Simulation summary

crystal	symmetry	case	method	remark	result	lab value
YSc2N3	Immm	-	GGA-PBEsol	-	unit-cell edge length a 3.250 angstrom; lattice parameter b 4.629 angstrom; unit cell dimension c 9.775 angstrom; calculated density 4.987 g/cm^3; average nearest-neighbor distance 2.257 angstrom	-
HfSn2SiO8	Cmm2	-	SevenNet-l3i5+D3(BJ) (machine-learned potential)	-	atomic volume 11.2 A^3/atom	-
CuAu-ordered GaAlN2	-	-	PW91	-	calculated minimum direct band gap 2.601 eV	-
BaSrTi2O6	P4/mmm	at 6 GPa	PBEsol+U	doubtful	direction-averaged hole mass mh (harmonic mean) 1.087 m_e	-
W3Mo5N8	P3m1	+2.4% uniaxial strain along [0001], other dimensions held	GGA-PBEsol	-	calculated Eg 0.00 eV	-
Sn2SiGeO8	Pmmm	-	HSE06@PBE	-	calculated Eg 2.98 eV	-
CuPt	P4/mmm	at 3 GPa	GGA-PBE	doubtful	density of states within about 0.2 eV of the Fermi energy 0.884 states/eV per atom	-
Ag2Cu2Al	Immm	-1.2% biaxial strain in the (100) plane	r2SCAN meta-GGA	-	atomic volume 14.3 A^3/atom	-
MgTe	F-43m	-	GGA-PBEsol	-	atomic volume 33.4 A^3/atom	MgTe (P63mc): volume = 33.00 Å³/atom (diffraction)
NbSeTe	P63mc	-	rVV10	doubtful: it includes the strain energy of another functional's geometry	relative energy vs. the P-6m2 ordering with 35% heteroatomic pairs -10.68 meV/atom	-
Nb2AlC MAX phase	-	+1.5% biaxial strain in the (0001) plane	RPBE	-	density of states within about 0.2 eV of the Fermi energy 0.418 states/eV per atom	-
ScAuZn	Cmcm	-	PET-OMat-S (machine-learned potential)	-	lowest optical-branch frequency at the BZ center (negative for an imaginary mode) 57.69 cm^-1	-
HfGe3O8	Immm	-	HSE06 hybrid DFT	-	calculated Eg 3.09 eV	-
CuVTeSe	Pmm2	-	GGA-PBEsol	-	density of states within about 0.2 eV of the Fermi energy 0.469 states/eV per atom; mean Fermi speed 2.460 10⁵ m/s; spin polarization around the Fermi energy 99.96 %; maximum spin magnetic moment on a single atom 1.984 μB	-
InGaPAs	Pmn21	-2% biaxial strain in the (001) plane	PET-MAD-S 1.6+D3(BJ) (machine-learned potential)	-	strain energy Es 5.868 meV/atom; avg. in-plane stress (+ = tension) -2.016 GPa	-
Ga5AlP6	P3m1	-	GLLB-SC	doubtful	CBM effective mass 0.19 m_e	-
CuInSiO4	I212121	at 3 GPa	PET-OMat-S (machine-learned potential)	doubtful: it relaxed to a cell whose proportions differ from the given one's by over 8%	atomic volume 12.4 A^3/atom	-
La2Cl3I3	Amm2	+1.5% uniaxial strain along [100]	MACE-MPA-0+D3(BJ) (machine-learned potential)	-	atomic volume 32.1 A^3/atom	-
CdZnTe2	P3m1	at 1.5 GPa	GGA-PBEsol	-	lowest optical-branch frequency at the BZ center (negative for an imaginary mode) 29.24 cm^-1	-
α-CaF2	-	-1% biaxial strain in the (111) plane	PET-MAD-S 1.6 (machine-learned potential)	-	atomic volume 13.4 A^3/atom	unstrained CaF2 (Fm-3m): volume = 13.59 Å³/atom (diffraction)
CdSnSe2	P-6m2	-	DFT-LDA	-	density of states within about 0.2 eV of the Fermi energy 0.105 states/eV per atom	-
Sc2AlGaO6	R-3	at 15 GPa	GGA-PBEsol	-	CBM effective mass 2.58 m_e	-
GeZrO4	Cmmm	-1% uniaxial strain along [010]	GW (G₀W₀@LDA)	-	calculated Eg 3.14 eV	-
Co	Fm-3m	-	GGA-PBEsol	-	density of states within about 0.2 eV of the Fermi energy 1.142 states/eV per atom; mean Fermi speed 3.742 10⁵ m/s; spin polarization around the Fermi energy -73.81 %; GH 113.9 GPa; Hill-averaged Young's modulus 294.5 GPa; C12 192.9 GPa	Young's modulus = 199.7 GPa (β (fcc), 298 K), C12 = 160 GPa (298 K); Co (P63/mmc): shear modulus = 75 GPa